{"compound": "Ga3O3(BO3)", "space_group": "P6_3/m, hexagonal", "method": "hybrid DFT (HSE06)", "computed least direct gap [eV]": 5.29, "computed band gap with spin-orbit coupling [eV]": 5.15}
{"compound": "columbite-type MgNb2O6", "method": "hybrid DFT (HSE06)", "computed least direct gap [eV]": 5.20, "experiment": "optical gap = 4.2 eV (single crystal, 15 K, optical absorption edge)"}
{"compound": "Zn3CoTe4", "space_group": "P-43m", "method": "hybrid DFT (HSE06)", "computed least direct gap [eV]": 2.24, "computed band gap with spin-orbit coupling [eV]": 1.97}
{"compound": "LiBiS2", "space_group": "P3m1, trigonal", "method": "hybrid DFT (HSE06)", "computed least direct gap [eV]": 2.41, "computed band gap with spin-orbit coupling [eV]": 1.55}
{"compound": "InSnTaO6", "space_group": "P321, trigonal", "method": "DFT (r2SCAN)", "computed least direct gap [eV]": 3.41}
{"compound": "AgAu2Ge2Si3P6", "space_group": "I-42m, tetragonal", "method": "hybrid DFT (HSE06)", "computed least direct gap [eV]": 0.85}
{"compound": "NaBa2Cu3S5", "space_group": "C2/m, monoclinic", "method": "hybrid DFT (HSE06)", "computed least direct gap [eV]": 2.06, "computed band gap with spin-orbit coupling [eV]": 1.56}
{"compound": "Zn2SiO4-III", "space_group": "Pnma", "method": "hybrid DFT (HSE06)", "computed least direct gap [eV]": 4.66, "density [g/cm³]": 4.20, "energy above competing phases [meV/atom]": 13, "experiment": "Zn2SiO4 (willemite, R-3): band gap = 5.4 eV, density = 4 g/cm³ (specific gravity)"}
{"compound": "NiPdO2", "space_group": "Pmmm, orthorhombic", "method": "hybrid DFT (HSE06)", "computed least direct gap [eV]": 0.99, "density [g/cm³]": 7.41, "energy above competing phases [meV/atom]": 137}
{"compound": "Sn3Ge4Si", "space_group": "C2", "method": "hybrid DFT (HSE06)", "computed least direct gap [eV]": 0.56}
{"compound": "NbV3O6", "space_group": "R3, rhombohedral", "method": "r²SCAN+U", "computed least direct gap [eV]": 0.47}
{"compound": "NaCl-type MgSe", "method": "DFT (r2SCAN)", "computed least direct gap [eV]": 3.43, "experiment": "MgSe (zinc blende, F-43m): band gap = 4.05 eV (300 K)"}